Simulation summary

At the HSE06 level, LaSnN2I (P21/m) (at 2 GPa) shows an average volume per atom of 23.2 Å3/atom.

In the lab, Mg3P2 (Pn-3m) shows a volume of 20.75 Å³/atom (diffraction). At the PET-OMAD-S (machine-learned potential) level, trigonal Mg3P2 (No. 164) shows an average volume per atom of 19.2 Å3/atom.

According to PBEsol, monoclinic VAgF6 (No. 12) (ε_[010] = +1%, uniaxial) has an average volume per atom of 15.9 Å3/atom.

According to PBEsol, tetragonal CdMgSSe (No. 123) has an average volume per atom of 20.1 Å3/atom.